Simulation summary

Formula & Space group & System & Functional & Remark & Result & measured \\
\hline
(100)-oriented Sr2Te7O16 surface & C2 & - & r²SCAN & - & E_surf 0.44 J m⁻² & - \\
Ca2YCu2Si2S & R-3m & - & PBEsol & - & electrical resistivity of a square nanowire 8 nm wide at 300 K 29.0 μΩ cm & - \\
TlCdSbS3 & Pmn21 & - & HSE06 & - & calculated minimum direct energy gap 2.40 eV & - \\
BaSrAu3 & Cmcm & - & Ziman's formula (on r2SCAN's electron-phonon coupling, with PBEsol's spin-orbit correction) & - & (1/ρ)(dρ/dT) of the phonon-limited resistivity at 300 K in r2SCAN with any SOC correction 0.339 % per K & - \\
(111)-oriented YTe2 surface & P4/nmm & - & r2SCAN+rVV10 & - & work function φ 4.55 eV & - \\
ZnGaRhO4 & Imma & - & r²SCAN & - & r2SCAN electronic dielectric constant 5.12 & - \\
Hg3ZnAu8O16 & P-4 & - & r2SCAN+rVV10 & - & density 11.71 g/cm3; atomization energy per atom 3.25 eV atom⁻¹ & - \\
BiInTe & Pnma & temperature: 600, bands: hse06, carriers: electrons, doping: 19 & strained cells' levels (r2SCAN, without spin-orbit coupling) & - & electron deformation potential 2.1 eV & - \\
BaZn3GeN4 & Cm & - & r²SCAN & - & formation enthalpy -0.33 eV atom⁻¹ & - \\
RuIr3GaGe3 & R3 & - & r2SCAN+rVV10 & - & calculated bandgap 0.00 eV & - \\
MgZn3Te4 & I-42m & - & strained cells' stresses (r2SCAN+rVV10) & - & longitudinal elastic constant supplied to AMSET 76 GPa & - \\
KCa3GaAl2Ge3O14 & Cm & - & G0W0@r2SCAN & - & calculated minimum direct G0W0 band gap without excitonic effects 6.52 eV & - \\
La6Cu7ScO14 & R-3 & - & r2SCAN, Reuss's bound at 300 K & - & r2SCAN Reuss-averaged bulk modulus at 300 K 108.0 GPa & - \\
ScTi4N6 & Cmcm & - & r²SCAN & - & magnetic moment per atom 0.00 μ_B/atom & - \\
ordered BeTe0.8S0.2 & I-4 & - & HSE06 & - & calculated bandgap 2.77 eV & - \\
BiTe2 & C2/m & - & r2SCAN+rVV10 & - & calculated bandgap 0.00 eV & - \\
Mg3Al13O2 & P-3m1 & - & r²SCAN & - & density 2.82 g/cm3; energy relative to competing phases 40 meV/atom; atomization energy per atom 3.82 eV atom⁻¹; N(EF) 0.27 per eV per atom & - \\
CaIn2Se4 & Cccm & - & an optimally tuned hybrid with spin-orbit coupling & - & calculated bandgap 2.86 eV & - \\
HfTiAlB6 & P-6m2 & - & r2SCAN+rVV10 & - & formation enthalpy -0.70 eV atom⁻¹ & - \\
Sc6Fe16Ga7Sb & I4/mmm & - & r²SCAN & - & mean atomic volume 15.1 Å^3/atom & - \\
(11-23)-oriented NaCuS surface & R3m & - & r2SCAN+rVV10 & may be polar & E_surf 0.50 J m⁻² & - \\
1T-SnS2 & - & - & HSE06+D3 & - & calculated bandgap 2.19 eV & band gap 2.28 eV (single crystal, XPS and inverse photoemission) \\
SrTa4O8 & Pmm2 & - & r2SCAN, for the best-conducting or the mean polarisation & above a zero of ε1 at 1.05 eV that is too damped to count & lowest plasmon energy (best-conducting or mean polarization) 15.09 eV & - \\
Sm5Ir2O12 & I41/a & - & r²SCAN & - & formation enthalpy -2.77 eV atom⁻¹ & - \\
Y2Be3B6O15 & Cc & - & r2SCAN+rVV10 & - & shear modulus of elasticity 105 GPa; Young's modulus 259 GPa & - \\
(100)-oriented LiLuMo2O8 surface & I-4 & - & r²SCAN & - & E_surf 0.85 J m⁻² & - \\
Sc4SbTeBr4 & P2/m & - & r²SCAN & - & width of the transparency window above the lowest plasmon 0.17 eV; hyperbolic bandwidth 0.65 eV; C* value in CIELAB colour space 4; L* value 44; color coordinate a* -2; CIE 1976 colour parameter b* -3 & - \\
(211)-oriented tetragonal Mo5Si3 surface & - & - & r²SCAN & - & work function φ 4.56 eV & - \\
NaSrVSiO6 & F-43m & temperature: 300, grain: 20 & Boltzmann equation in PET-MAD, on a structure that the potential relaxed and DFT didn't & - & orientationally averaged lattice thermal conductivity κ_lat with grain-boundary scattering (d = 20 nm, T = 300 K, ML potential, BTE) 4.28 W m-1 K-1 & - \\
TiV2O7 & Cmmm & - & r2SCAN+U & - & density 2.96 g/cm3; energy relative to competing phases 50 meV/atom & - \\
ordered Hf0.9375Ti0.0625O2 & R3m & - & r²SCAN & - & mean atomic volume 10.9 Å^3/atom & - \\
BiAsTeSeS & R3m & - & rev-vdW-DF2 & - & magnetic moment per atom 0.00 μ_B/atom & - \\